Y3Ag2In (space group P4/mmm) / r2SCAN meta-GGA / a-axis lattice constant 3.658 angstrom / c-axis length 11.12 angstrom / calculated density 6.668 g cm⁻³ / nearest-neighbor distance averaged over all atoms 3.156 angstrom / minimum nearest-neighbour distance 3.130 angstrom
ScTiCu4GaAl (space group P4/mmm) / HSE06 hybrid DFT / DOS within ~0.4 eV of EF 0.227 states/eV per atom
Zr3TiAs4 (space group P3m1), (11-20) surface, 7.5 Å film / DFT (PBEsol) / workfunction 4.15 eV
stillwellite-type SrBPO5 / HSE06 hybrid DFT / mean atomic volume 11.7 A^3/atom [observed: volume 11.75 Å³/atom (diffraction)]